Simulation summary

| formula | space group | method | result | measured |
|---|---|---|---|---|
| huntite-type HoAl3(BO3)4 | - | DFT-r2SCAN | static εr 10.1 | - |
| TiAs | P63/mmc | DFT-PBEsol | electron-phonon resistivity at 300 K along the direction of highest conductivity 30.50 uOhm cm; resistivity anisotropy ρ_max/ρ_min 1.18; electron-phonon resistivity at 77 K in the Ziman approximation 3.48 uOhm cm; phonon-limited (1/ρ)(dρ/dT) at T = 300 K 0.39 % per K; Drude relaxation time at 300 K 23.4 fs; plasma frequency (PBEsol) 2.55 eV | - |
| Ho9Ti6TaO28 | R-3m | DFT-r2SCAN | high-frequency dielectric constant 5.06; lowest optical phonon frequency at Γ -76 cm-1; highest phonon frequency at Γ with the non-analytical term correction 836 cm-1 | - |
| Ag2NiO2 | C2/m | DFT-r2SCAN | theoretical electronic band gap 0.00 eV | band gap = 0 eV (a metal, no gap) |
| Zr2Ir2SbAs | P-4m2 | r2SCAN+rVV10 | highest hole effective mass in any crystal direction 0.56 m0; energy separation between the highest and second-highest valence bands at the VBM k-point 0.00 eV; smallest vertical gap to the next band up among states near the conduction band edge 0.50 eV; minimum splitting between the top two valence bands near the VBM 0.00 eV; mean effective mass m* of the heavier charge carrier 0.56 m0 | - |
| SrAsBr | P21/m | DFT-HSE06 | theoretical electronic band gap 0.66 eV | - |
| La3MgAlSe7 | P63 | DFT-r2SCAN | magnetic moment per atom 0.00 Bohr magnetons per atom | - |
| TlAgTiTe3 | P21/m | a learned potential, harmonic, on a structure that the potential relaxed and DFT didn't | frequency of the softest zone-centre optic mode with a machine-learning interatomic potential (negative when imaginary) 30 cm-1; highest Γ-point phonon frequency without LO-TO splitting (machine-learning potential) 254 cm-1; lowest vibrational wavenumber among modes that double the unit cell (machine-learned force field, negative when imaginary) 21 cm-1; MLIP minimum phonon frequency ω_min (negative if imaginary, otherwise 0) 0 cm-1; highest phonon frequency from a machine-learned interatomic potential 259 cm-1; average phonon frequency from a machine-learning interatomic potential 106 cm-1 | - |
| Ba3Sc2WO9 | P-3m1 | DFT-HSE06 | theoretical smallest direct band-gap energy Eg,dir 3.93 eV | - |
| Ca2PdAs | Fm-3m | DFT-r2SCAN | flat-surface solar absorptance 53 %; plasmonic quality factor −ε1/ε2 at 633 nm 0.00; reflectance at 633 nm 43 %; luminous transmittance in daylight (10 nm film) 26 % | - |
| RbLiO | Pnma | DFT-r2SCAN | electronic contribution to the dielectric constant from r2SCAN 2.95 | - |
| Hf3TcCl2 | P4mm | r2SCAN, from the Fermi surface | directionally averaged Drude plasma energy 2.59 eV | - |
| PtGeSe | R3 | r2SCAN+rVV10 | magnetic moment per atom 0.00 Bohr magnetons per atom | - |
| Sr2Cu2Ga | C2/c | DFT-r2SCAN | mean atomic volume 24.1 Å³ per atom | - |
| Li9Cr2F15 | C2/m | r2SCAN+U | theoretical smallest direct band-gap energy Eg,dir 4.11 eV | - |
| Be(OH)2 | P-3m1 | r2SCAN+rVV10 | magnetic moment per atom 0.00 Bohr magnetons per atom | - |
| Li4CuH3 | R-3m | DFT-r2SCAN | photon-energy span of the optically clear window above the lowest-lying plasmon mode 0.00 eV; hyperbolic bandwidth 1.15 eV; chroma 32; perceptual lightness L* 64; a* (+ red, − green) 15; color coordinate b* 28 | - |
| Ta4IrSi3 | I4/mcm | a learned potential, which relaxed it where DFT didn't | MLIP equilibrium volume V0 15.30 Å³ per atom; E_form (relaxed and evaluated with an ML potential) -0.645 eV atom⁻¹; energy above the hull after geometry optimization with a machine-learning force field alone 74 meV per atom | - |
| KMgBr2Cl | Cmcm | r2SCAN, of the electrons alone | birefringence δ 0.023; optical refractive index 1.726 | - |
| Co3ZnN | Pm-3m | DFT-r2SCAN | density 8.27 g/cm3; E_compound − E_competing phases -31 meV per atom; cohesive energy (E_coh) 4.14 eV atom⁻¹; total density of states (TDOS) at EF 0.50 per eV per atom | - |
| CaMgCd | P4/nmm | DFT-PBEsol | ΔHf -0.25 eV atom⁻¹ | - |
| ErYbMg2 | P4/mmm | PBEsol, quasi-harmonic to first order | mean linear thermal expansivity at 300 K calculated with the PBEsol functional 17.1 ×10⁻⁶ K⁻¹; average αL (PBEsol, 300–1000 K) 17.8 ×10⁻⁶ K⁻¹; thermodynamic Gruneisen parameter γth from PBEsol at T = 300 K 1.19; isochoric thermal pressure coefficient at 300 K calculated with the PBEsol functional 1.85 MPa/K | - |
| K2O | P42/mnm | DFT-r2SCAN | ΔHf -1.09 eV atom⁻¹ | K2O (anti-fluorite, Fm-3m): formation enthalpy = -86.4 kcal/mol, or -1.25 eV/atom (298 K) |
| TaNb2Pd2 | I4/mmm | r2SCAN, from the Fermi surface | directionally averaged Drude plasma energy 5.11 eV | - |